Calculations on magnesium orthogermanate [Fddd, orthorhombic] with r2SCAN+D3(BJ)-ATM yield a formation energy of -2.47 eV per atom.

Calculations on Sn<sub>Al</sub> (next to 6 Al, 3 Ta and 3 Ti) in Ti<sub>3</sub>Ta<sub>2</sub>Al<sub>2</sub>C<sub>3</sub> [R3m, rhombohedral] (1 in 8) with r2SCAN+SOC (remark: doubtful: it includes the strain energy of another functional's geometry) yield a substitution energy of 0.24 eV.

With PET-OMAD-S (machine-learned potential), we obtain for Nb<sub>W</sub> in W<sub>3</sub>Ru [Pm-3n, cubic] (1 in 24) a substitution energy of -0.40 eV.

Calculations on the (010) facet of Pd<sub>2</sub>Cu<sub>2</sub>Sn [C2/m, monoclinic] (8.0 Å film) with r²SCAN yield a density of states within about 0.2 eV of the Fermi level of 0.430 states/eV per atom.

With GGA-PBEsol, we obtain for Li<sub>Pd</sub> in CaPd<sub>4</sub>Ge<sub>2</sub> [P4<sub>2</sub>/mnm, tetragonal] (1 in 16) a density of states within about 0.4 eV of the Fermi level of 0.455 states/eV per atom.

With GGA-PBEsol, we obtain for the (100) surface of AgCuIn2Te4 [I-42m] (9.5 Å film) an ionization energy of 5.05 eV.

Calculations on NbCu2 [I4/mmm] with r2SCAN+SOC yield a volume of 13.7 Å³ per atom.

Calculations on the (001) facet of ZnVO<sub>3</sub> [P-1, triclinic] (19.9 Å film) with vdW-DF-C09 yield a largest spin moment on one atom of 0.980 μB.

Calculations on the (010) facet of Ti<sub>3</sub>Ge [Cmcm, orthorhombic] (9.1 Å film) with r2SCAN+SOC yield a work function of 4.50 eV.

Calculations on the (11-20) surface of HgInPSe [R3m] (8.4 Å film) with r²SCAN yield a surface energy of 0.41 J/m².

Calculations on the (100) surface of La2NBi [P4/nmm] (9.5 Å film) with BEEF-vdW (remark: doubtful: it includes the strain energy of another functional's geometry) yield a surface energy of 0.77 J/m².

Calculations on TiVO<sub>4</sub> [P2<sub>1</sub>2<sub>1</sub>2<sub>1</sub>, orthorhombic] with WC (remark: doubtful: it includes the strain energy of another functional's geometry) yield a formation energy of -2.85 eV per atom.

Calculations on the (010) facet of iron dinitride [Pnnm, orthorhombic] (9.1 Å film) with MACE-MPA-0 (machine-learned potential) yield a surface energy of 1.17 J/m².

With HSE, we obtain for the (101) surface of Pd2Au2Al [I4/mmm] (8.6 Å film) a work function of 4.46 eV.

Calculations on neutral Va<sub>V</sub> in RbVN<sub>2</sub> [Fd-3m, cubic] (32-atom cell, from the pure elements) with AM05 (remark: doubtful: it includes the strain energy of another functional's geometry) yield a formation energy of 11.38 eV.

With BEEF-vdW, we obtain for the (010) facet of MgNi<sub>5</sub>P<sub>2</sub> [Immm, orthorhombic] (15.9 Å film) (remark: doubtful: it includes the strain energy of another functional's geometry) a surface energy of 1.65 J/m².

With DD-RSH-CAM, we obtain for Ru substituting for Ni (site 1 of 2) in alpha-NiMoO4 [C2/m] (1 in 4) a computed widest gap near the Fermi level of 2.732 eV, a computed gap between filled and empty levels of 2.732 eV, a net spin moment of the cell of 6 μB and a largest spin moment on one atom of 1.825 μB. Measurements on undoped NiMoO4 (monoclinic alpha-NiMoO4, C2/m) find a band gap of 2.35 eV (powder, UV-Vis absorption).

Calculations on LaIrIn<sub>2</sub> [Cmcm, orthorhombic] with r2SCAN+SOC yield a formation energy of -0.69 eV per atom.

With HSE12, we obtain for Sc<sub>2</sub>Pd<sub>3</sub>Au<sub>4</sub> [C2/m, monoclinic] a computed band gap of 0.00 eV.

With B1WC, we obtain for a neutral K vacancy in K2Pb2O3 [I213] (28-atom cell) (remark: doubtful) a net spin moment of the cell of 0.000 μB and a largest spin moment on one atom of 0.000 μB.

Calculations on the (100) facet of Cd<sub>2</sub>ZnS<sub>2</sub>Te [Imm2, orthorhombic] (4.1 Å film) with r2SCAN+D4 yield an ionization energy of 5.72 eV.

Calculations on V2Pd [P4/nmm] with r²SCAN yield a formation energy of -0.20 eV per atom.

Calculations on the (110) facet of HfZr<sub>5</sub>Ru<sub>4</sub> [P4/mmm, tetragonal] (9.1 Å film) with r2SCAN+SOC yield a work function of 4.12 eV.

With r²SCAN, we obtain for S substituting for C in CaMo2Ge2C [P4/mmm] (1 in 4) a substitution energy of -0.76 eV.

Calculations on the (10-11) facet of Pd<sub>3</sub>Sn<sub>4</sub> [R-3m, rhombohedral] (7.3 Å film) with SevenNet-0 (machine-learned potential) yield a surface energy of 0.44 J/m².

With r²SCAN, we obtain for Cs<sub>2</sub>AcBiTe<sub>4</sub> [P2/m, monoclinic] (remark: doubtful) an electron effective mass of 0.29 electron masses.

With r2SCAN+rVV10, we obtain for Al<sub>Nb</sub> (next to 6 S) in Nb<sub>2</sub>Pt<sub>3</sub>S<sub>6</sub>Se<sub>4</sub> [P3m1, trigonal] (1 in 6) a lattice constant a of 3.555 Å, a lattice constant c of 27.96 Å, a mean distance from the doped site to its 6 nearest neighbours of 2.431 Å and a change in volume per atom of -0.036 %.

Calculations on neutral H<sub>i</sub> in SrVNiAs<sub>2</sub> [I-4m2, tetragonal] (25-atom cell) with AM05 yield a density of states within about 0.4 eV of the Fermi level of 0.550 states/eV per atom, a spin polarisation near the Fermi level of 36.58 %, a net spin moment of the cell of 5.533 μB and a largest spin moment on one atom of 1.310 μB.

With mBEEF, we obtain for HfTi3Si4 [Pmc21] a density of states within about 0.4 eV of the Fermi level of 0.355 states/eV per atom.

With GGA-PBEsol, we obtain for Ti<sub>4</sub>SbN<sub>2</sub>S [P-6m2, hexagonal] a lowest optical phonon at the zone centre (negative if imaginary) of 105.2 cm⁻¹.

Calculations on the (101) surface of V6Ga2C [I4/mmm] (4.4 Å film) with r²SCAN yield a mean distance to the nearest neighbour of 2.159 Å, a distance between the film's outermost nuclei of 3.039 Å and a shortest distance between two atoms of 1.909 Å.

Calculations on the (100) facet of AuAg<sub>2</sub>In [I-4m2, tetragonal] (8.3 Å film) with HSE (remark: doubtful) yield a density of states within about 0.2 eV of the Fermi level of 0.271 states/eV per atom.